First-principles data

Sr4RhTi3O12 (C2/m)
functional: HSE06
electronic permittivity: 5.94
refractive index: 2.44
birefringence: 0.138
reflectance below the gap: 0.175
electronic polarisability: 35.4 Å³ per formula unit

SZO (No. 99)
functional: r2SCAN
electronic permittivity: 4.16
ionic permittivity: 100
refractive index: 2.04
birefringence: 0.012
reflectance below the gap: 0.117
electronic polarisability: 8.78 Å³ per formula unit

MgY2F8 (No. 12)
functional: HSE06
electronic permittivity: 2.19
refractive index: 1.48
birefringence: 0.033
reflectance below the gap: 0.037
electronic polarisability: 9.60 Å³ per formula unit

CrTiVSe4 (Cm)
functional: r2SCAN and PBEsol+U
electronic permittivity: 13.6
ionic permittivity: 3.43
refractive index: 3.69
birefringence: 0.230
reflectance below the gap: 0.329
electronic polarisability: 26.9 Å³ per formula unit

CoPt3O8 (R-3m)
functional: r2SCAN+rVV10 and HSE06
electronic permittivity: 7.34
ionic permittivity: 2.92
refractive index: 2.71
birefringence: 1.298
reflectance below the gap: 0.212
electronic polarisability: 22.1 Å³ per formula unit

TaBi2LaO7 (No. 74)
functional: HSE06
electronic permittivity: 5.40
refractive index: 2.32
birefringence: 0.054
reflectance below the gap: 0.159
electronic polarisability: 23.4 Å³ per formula unit

X2-lutetium oxyorthosilicate (No. 15)
functional: r2SCAN
electronic permittivity: 3.36
ionic permittivity: 7.43
refractive index: 1.83
birefringence: 0.026
reflectance below the gap: 0.086
electronic polarisability: 10.8 Å³ per formula unit
experimental value: refractive index 1.82

AuAsF6 (No. 206)
functional: r2SCAN
remark: has imaginary modes
electronic permittivity: 2.73
refractive index: 1.65
birefringence: 0.000
reflectance below the gap: 0.061
electronic polarisability: 9.38 Å³ per formula unit
highest polar longitudinal frequency: 707 cm-1

Zn4TeSe3 (No. 215)
functional: r2SCAN and r2SCAN+rVV10
electronic permittivity: 6.81
ionic permittivity: 2.92
refractive index: 2.61
birefringence: 0.000
reflectance below the gap: 0.199
electronic polarisability: 30.0 Å³ per formula unit

Zr2Pd2GaBi (I-42d)
functional: r2SCAN
electronic permittivity: 20.2
ionic permittivity: 4.18
refractive index: 4.50
birefringence: 0.017
reflectance below the gap: 0.405
electronic polarisability: 26.1 Å³ per formula unit

boron oxyfluoride (No. 8)
functional: r2SCAN and r2SCAN+rVV10
electronic permittivity: 2.10
ionic permittivity: 0.92
refractive index: 1.45
birefringence: 0.204
reflectance below the gap: 0.034
electronic polarisability: 2.11 Å³ per formula unit

CaSrNF (No. 160)
functional: r2SCAN
electronic permittivity: 4.27
ionic permittivity: 12.3
refractive index: 2.07
birefringence: 0.270
reflectance below the gap: 0.121
electronic polarisability: 8.51 Å³ per formula unit

durangite (NaAlAsO4F)
functional: HSE06
electronic permittivity: 2.61
refractive index: 1.62
birefringence: 0.033
reflectance below the gap: 0.056
electronic polarisability: 7.38 Å³ per formula unit
experimental value: refractive index 1.673 (durangite, natural mineral), size of the birefringence 0.05 (durangite, single crystal, at 589 nm)

pyrochroite manganese hydroxide (No. 164)
functional: HSE06
electronic permittivity: 2.99
refractive index: 1.73
birefringence: 0.062
reflectance below the gap: 0.071
electronic polarisability: 4.17 Å³ per formula unit
experimental value: refractive index 1.723 (pyrochroite, at 589 nm), size of the birefringence 0.04 (at 589 nm, optically negative)

Na2Ta2P6O21 (No. 176)
functional: r2SCAN
electronic permittivity: 2.68
ionic permittivity: 4.48
refractive index: 1.64
birefringence: 0.035
reflectance below the gap: 0.059
electronic polarisability: 38.9 Å³ per formula unit

Co2Te3O8 (No. 15)
functional: HSE06
electronic permittivity: 4.01
refractive index: 2.00
birefringence: 0.211
reflectance below the gap: 0.112
electronic polarisability: 22.9 Å³ per formula unit

cotunnite-type CaH2 (Pnma)
functional: r2SCAN
electronic permittivity: 4.10
ionic permittivity: 6.79
refractive index: 2.02
birefringence: 0.047
reflectance below the gap: 0.115
electronic polarisability: 4.29 Å³ per formula unit

RuY2O6 (No. 14)
functional: HSE06
electronic permittivity: 5.49
refractive index: 2.34
birefringence: 0.093
reflectance below the gap: 0.161
electronic polarisability: 16.5 Å³ per formula unit

CoCaF4 (No. 88)
functional: r2SCAN+U and HSE06
electronic permittivity: 2.26
ionic permittivity: 14.2
refractive index: 1.50
birefringence: 0.002
reflectance below the gap: 0.040
electronic polarisability: 5.31 Å³ per formula unit

Na4WO5 (P-1)
functional: r2SCAN
electronic permittivity: 3.18
ionic permittivity: 8.96
refractive index: 1.78
birefringence: 0.089
reflectance below the gap: 0.079
electronic polarisability: 11.9 Å³ per formula unit

Ga3Fe2Y3O12 (No. 230)
functional: HSE06
electronic permittivity: 4.00
refractive index: 2.00
birefringence: 0.000
reflectance below the gap: 0.111
electronic polarisability: 28.1 Å³ per formula unit

Sr3BO3As (No. 194)
functional: r2SCAN
electronic permittivity: 4.55
ionic permittivity: 6.95
refractive index: 2.13
birefringence: 0.088
reflectance below the gap: 0.131
electronic polarisability: 20.3 Å³ per formula unit

CaAg2Te2 (P-3m1)
functional: r2SCAN and r2SCAN+rVV10
electronic permittivity: 8.07
ionic permittivity: 5.49
refractive index: 2.84
birefringence: 0.110
reflectance below the gap: 0.230
electronic polarisability: 22.7 Å³ per formula unit

Cs2Sr2C3O9 (No. 199)
functional: HSE06
electronic permittivity: 2.57
refractive index: 1.60
birefringence: 0.000
reflectance below the gap: 0.054
electronic polarisability: 20.9 Å³ per formula unit